crystal  symmetry  system  method  remark  result  measured
LaYRu4Sb4  C2/m, No. 12  +1.5% uniaxial strain along [001], other dimensions held  PBE  -  mean distance to the closest neighbouring atom 2.758 Å; d_min(Ru–first shell) 2.576 Å; longest Ru bond length in the first coordination shell 2.609 Å  -
LaPd5  P6/mmm, No. 191  +1.5% biaxial strain in the (0001) plane  PBE  -  volume 19.1 Å3/atom  unstrained LaPd5 (P6/mmm): volume = 17.97 Å³/atom (diffraction)
LiAg2  P-3m1  -  PBEsol  -  formation energy -0.11 eV/atom  -
KSn2Cl5  I4/mcm, No. 140  at 1 GPa  LDA  -  direction-averaged hole mass m_h (harmonic mean) 1.058 m_e  -
WPCl  -  nanosheet, +2% biaxial strain in its plane  PBEsol  without LO-TO splitting  top zone-centre optical mode 390 cm-1  -
CuSiN2  I-42d, No. 122  at 2.5 GPa  PBE  -  maximum local spin moment 0.499 Bohr magnetons  -
HfNb3O8  Immm  -  PBE  -  formation energy -2.75 eV/atom  -
Na4LiF5  I4/mmm  -  HSE06+D3(BJ)  -  computed E_g^dir 8.239 eV  -
MnSnS3  R3m, No. 160  -  r²SCAN+rVV10  -  D(E) averaged from about 0.2 eV below to about 0.2 eV above E_F 0.273 states/eV per atom; spin polarization ratio near the Fermi energy 71.86 %; maximum local spin moment 3.454 Bohr magnetons  -
Sb2STe2  Cm, No. 8  -  r²SCAN+D3(BJ)  -  formation energy -0.14 eV/atom  -
Be5Fe2Al4  C2/m, No. 12  +2.4% biaxial strain in the (001) plane  PBE  -  D(E) averaged from about 0.4 eV below to about 0.4 eV above E_F 0.382 states/eV per atom; strain-induced change in total energy 11.60 meV/atom; average in-plane normal stress (+ tensile, − compressive) 6.627 GPa  -
TaMoN2  P-6m2, No. 187  -  MS2  -  D(E) averaged from about 0.2 eV below to about 0.2 eV above E_F 0.472 states/eV per atom; ⟨v_F⟩ 4.547 10⁵ m/s  -